Calculated properties

anatase-type ZrO2(110) surface, 5.7 Å slab by PW91 -> ionization potential (IP) 6.8 eV
Zr2CS MAX phase, B on the C site, 1 out of 8 by DFT (LDA) (remark: doubtful: it includes the strain energy of another functional's geometry) -> energy of substitution 0.6 eV
FeB-type LaSi by DFT (PBEsol) -> a-axis lattice constant 8.357 Å, unit-cell edge length b 3.962 Å, c lattice constant 5.982 Å, density ρ 5.600 g/cm^3, average nearest-neighbor distance 2.800 Å, shortest interatomic distance d_min 2.487 Å; vs expt.: a = 8.38, b = 3.99, c = 6.02 Å (diffraction, on the paper's own axes), density = 5.43 g/cm³ (X-ray)
alpha-CaF2, S on the F site, 1 out of 16 by DFT (PBEsol) -> a-axis lattice constant 5.520 Å, ⟨d⟩ from the doped site to its 4 NNs 2.554 Å, volume change per atom 6.843 %
PtNiGe2 in P21/m by DFT (LDA) -> atomic volume 14 Å³ per atom
Nb6BiSb in Pm-3 by DFT (PBE) -> atomic volume 19 Å³ per atom
WAu in Pm-3m by DFT (PBE) -> density of states within about 0.4 eV of the Fermi energy 1.186 states/eV per atom, ΔE_mix vs. Im-3m W and Im-3m Au 783.1 meV/atom
YScInN3 in P3m1, Sn on the Sc site, 1 out of 4 by PET-OMat-S (machine-learned potential) -> energy of substitution 5.0 eV